MACE-MPA-0+D3(BJ) (machine-learned potential) gives WMo3S8 in Imm2, No. 44 (+1.2% equibiaxial strain in (010)) a volume of 18 Å³/atom.
PET-MAD-S 1.6 (machine-learned potential) gives BAl2As3 in P3m1 a shear modulus (Hill average) of 51.95 GPa, a Young's modulus (Hill average) of 128.5 GPa, an elastic constant C11 of 146.4 GPa, an elastic constant C12 of 44.38 GPa, an elastic constant C13 of 40.28 GPa and an elastic constant C33 of 195.7 GPa.
PBE+D3(BJ) predicts that BiTaTe4 in Pmn21, No. 31 (+1.6% equibiaxial strain in (001)) has a volume of 31 Å³/atom.
DFT-PBEsol gives WMoGe2Si2 in P4mm, No. 99 a formation energy of -0.3 eV/atom.
DFT-PBE gives hcp Pb in P63/mmc, No. 194 a density of 10.83 g/cm³, a mean distance to the nearest neighbour of 3.542 Å, a lattice constant a of 3.542 Å, a lattice constant c of 5.849 Å and a shortest distance from Pb to another atom of 3.542 Å. In the lab, Pb (P63/mmc) shows a = 3.48, c = 5.59 Å (diffraction). In the lab, Pb (Fm-3m) shows a density of 11.3 g/cm³ (300 K).
DFT-HSE06 gives ScBN2 in R3m, No. 160 (in the InBN2 lattice) a calculated band gap of 3.5 eV.
MACE-MPA-0 (machine-learned potential) gives γ-Si3N4 in Fd-3m, No. 227 (-1.5% equibiaxial strain in (001)) a volume of 8 Å³/atom. When unstrained Si3N4 (P63/m) is measured, the volume is 10.40 Å³/atom (295 K, diffraction).
DFT-PBEsol gives Rb2NaSbCl6 in Fm-3m, No. 225 a hole mass (harmonic mean over directions) of 2.066 m_e.
PBE+D3(BJ) gives VPtTe4 in P2/m, No. 10 a shortest distance from V to its first shell of neighbours of 2.691 Å and a longest distance from V to its first shell of neighbours of 2.718 Å.
MACE-MPA-0 (machine-learned potential) predicts that WMo in Cmmm, No. 65 (uniaxial [001] strain of +1%) (remark: without LO-TO splitting) has a highest zone-center phonon frequency of 224 cm-1.
DFT-PBEsol predicts that Hf3ZrO8 in I-42m, No. 121 (in the Hf3TiO8 lattice) has a mean distance to the nearest neighbour of 2.050 Å and a mean distance from the Zr site to its 4 nearest neighbours of 2.066 Å.
PBEsol+D3 gives NaBiS2 in Cccm (remark: doubtful: it includes the strain energy of another functional's geometry) an energy relative to the I41/amd order of -12.04 meV/atom.